First-principles data

Compound & Symmetry & Case & Theory & Remark & Result & experiment \\
\hline
AlInO$_{3}$ & R3c & (0001) biaxial strain, ε = -2% & MACE-MPA-0 (machine-learned potential) & - & volume per atom 10.3 Å3/atom & - \\
PtAuNiAl & Pmmm & at 9 GPa & DFT-LDA & doubtful & average DOS within approximately ±0.2 eV of the Fermi level 0.222 states/eV per atom & - \\
wurtzite AlN & P6$_{3}$mc & (0001) biaxial strain, ε = +0.75% & PBE+D3(BJ) & - & volume per atom 10.5 Å3/atom & unstrained AlN (P63mc): volume 10.43 Å³/atom (diffraction) \\
GeSc4Te7 & P-3m1 & - & rev-vdW-DF2 & - & m$_{e}$* 0.61 m0 & - \\
HfTiO4 & Pmmn & - & PET-MAD-S 1.6 (machine-learned potential) & - & volume per atom 10.5 Å3/atom & - \\
Al$_{2}$CS & P3m1 & - & revPBE & - & calculated band-gap energy 1.69 eV & - \\
2H-GaP & - & - & MACE-MPA-0 (machine-learned potential) & - & elastic constant C$_{44}$ 35.95 GPa & - \\
Na$_{3}$AsTe$_{4}$ & I-42m & at a pressure of 3 GPa & PBEsol+D3(BJ) & - & average DOS within approximately ±0.4 eV of the Fermi level 0.335 states/eV per atom & - \\
AlGaS$_{3}$ & Cm & - & GGA-PBE & doubtful & directionally averaged hole effective mass (harmonic mean) 1.072 m0 & - \\
GaBiO$_{3}$ & R3c & (0001) biaxial strain, ε = -2.25% & GGA-PBEsol & - & volume per atom 11.7 Å3/atom & - \\
Pb2SSe & R-3m & - & optB88-vdW & - & volume per atom 28.7 Å3/atom & - \\
rock-salt LiCl & Fm-3m & - & GLLB-SC & - & calculated band-gap energy 10.63 eV & band gap 9.4 eV (rock salt, mostly low-temperature values) \\